{"compound": "MgCu2-type Al2Lu", "method": "PBEsol+SOC", "electronic density of states near the Fermi level (within about 0.2 eV) [states/eV per atom]": 0.590}
{"compound": "Nb2SiAs", "space_group": "P63/mmc", "method": "PW91", "electronic density of states near the Fermi level (within about 0.2 eV) [states/eV per atom]": 0.404}
{"compound": "hexagonal NbTa2N3", "space_group": "P-6", "method": "r2SCAN", "bulk resistivity × MFP, c direction [10⁻¹⁶ Ω m²]": 39.03, "Voigt-Reuss-Hill Poisson ratio ν_VRH": 0.246, "longitudinal acoustic velocity (polycrystalline average) [km s⁻¹]": 6.867, "aggregate shear-wave velocity V_S [km s⁻¹]": 3.984, "Debye temperature Θ_D from the average sound velocity [K]": 584.7}
{"compound": "antifluorite lithium telluride", "method": "PET-MAD-S 1.6 (machine-learned potential)", "atomic volume [Å³ per atom]": 22.8, "lab value": "volume = 22.93 Å³/atom (diffraction)"}
{"compound": "rocksalt sodium iodide", "method": "MS2", "CBM effective mass [m₀]": 0.29}
{"compound": "rocksalt lanthanum phosphide", "system": "under 6 GPa", "method": "PBEsol", "electronic density of states near the Fermi level (within about 0.2 eV) [states/eV per atom]": 0.151, "⟨v_F⟩ [10⁵ m/s]": 3.836, "isotropic shear modulus μ (Hill approximation) [GPa]": 50.05, "aggregate Young's modulus Y (VRH) [GPa]": 128.8, "elastic constant C11 [GPa]": 236.3, "elastic constant C12 [GPa]": 32.45}
{"compound": "trigonal SnSi2", "space_group": "P3m1", "method": "PBEsol", "atomic volume [Å³ per atom]": 24.5}
{"compound": "KMgH3", "space_group": "Pm-3m", "system": "-2.25% uniaxial strain along [111]", "method": "HSE06", "computed smallest valence-to-conduction band gap at the same k-point [eV]": 5.918}
{"compound": "T2-Al2MgC2", "space_group": "P-3m1", "system": "(11-20) biaxial strain, ε = +0.8%", "method": "PBEsol", "computed bandgap [eV]": 1.64}
{"compound": "zincblende aluminum phosphide", "space_group": "F-43m", "method": "PBEsol", "isotropic shear modulus μ (Hill approximation) [GPa]": 46.01, "aggregate Young's modulus Y (VRH) [GPa]": 117.3, "elastic constant C11 [GPa]": 128.0, "elastic constant C12 [GPa]": 66.09, "elastic constant C44 [GPa]": 60.04}
{"compound": "alpha-molybdenum diboride", "method": "r2SCAN", "atomic volume [Å³ per atom]": 8.7, "lab value": "volume = 8.14 Å³/atom (diffraction)"}
{"compound": "tetragonal TiSiC2", "space_group": "P-4m2", "system": "(110) biaxial strain, ε = +1%", "method": "PBEsol", "incompressibility [GPa]": 185}